{"formula": "monoclinic ordered W0.5Mo0.5Se0.5Te1.5", "sg": "P2_1/m", "case": "free-standing 2D crystal, 1 ML", "xc": "optB88-vdW", "remark": "doubtful: it includes the strain energy of another functional's geometry", "formation energy per atom [eV atom⁻¹]": -0.07}
{"formula": "triclinic zirconium chloride", "sg": "P-1", "case": "bromine dopant on a chlorine site (1-fold site), 1/24 substitution", "xc": "rev-vdW-DF2", "remark": "doubtful: it relaxed to a cell whose proportions differ from the given one's by over 8%", "calculated largest spacing between adjacent energy levels near the Fermi level [eV]": 3.200, "calculated energy of the lowest unoccupied state relative to the highest occupied state [eV]": 3.200}
{"formula": "B2 nickel monoaluminide", "case": "(110) slab, film 8.2 angstroms in thickness", "xc": "revPBE", "E_vac − E_F [eV]": 4.66, "expt.": "work function 4.8 eV (single crystal, (110) face)"}
{"formula": "Ta2Nb2CN3", "sg": "C2/m", "case": "(010) surface, 6.0 Å film", "xc": "PBEsol", "surface energy σ [J m-2]": 3.09}
{"formula": "fluorite cadmium difluoride", "case": "(110) slab, film 9.7 angstroms in thickness", "xc": "PBEsol", "ionization energy [eV]": 7.36, "expt.": "CdF2 (Fm-3m): ionisation energy 11.7 eV (photoemission threshold, Ar-sputtered and annealed surface, UPS)"}
{"formula": "Al2O3", "sg": "Pbcn", "xc": "PBE+D3(BJ)", "remark": "doubtful: it includes the strain energy of another functional's geometry", "formation energy per atom [eV atom⁻¹]": -2.95, "expt.": "Al2O3 (phase not stated): formation enthalpy -1669.8 kJ/mol, or -3.4613 eV/atom (298 K)"}
{"formula": "L11 NiCu", "sg": "R-3m", "case": "(10-10) slab, film 5.7 angstroms in thickness", "xc": "PBEsol", "E_vac − E_F [eV]": 4.85}
{"formula": "cubic Sr2TiReO6", "sg": "Fm-3m", "xc": "PBE", "average DOS within approximately ±0.4 eV of the Fermi level [states/eV per atom]": 0.344, "spin polarization near the Fermi level [%]": 18.63, "largest on-site spin moment [Bohr magnetons]": 1.031}
{"formula": "trigonal InGaAlSb3", "sg": "P3m1", "case": "(11-20) slab, film 6.6 angstroms in thickness", "xc": "HSE06", "CBM depth below vacuum [eV]": 4.54}
{"formula": "wurtzite gallium mononitride", "case": "(10-10) slab, film 8.4 angstroms in thickness", "xc": "PET-OMAD-S (machine-learned potential)", "surface energy σ [J m-2]": 1.69}
{"formula": "HgMgSeTe", "sg": "R3m", "case": "(11-20) surface, 13.5 Å film", "xc": "PBE+D3(BJ)", "CBM depth below vacuum [eV]": 3.94}
{"formula": "monoclinic AuTeI", "sg": "P2_1/c", "case": "(001) slab, film 10.7 angstroms in thickness", "xc": "r²SCAN", "mean NN distance [angstrom]": 2.639, "slab thickness between the outermost nuclei [angstrom]": 10.98, "smallest interatomic separation [angstrom]": 2.565}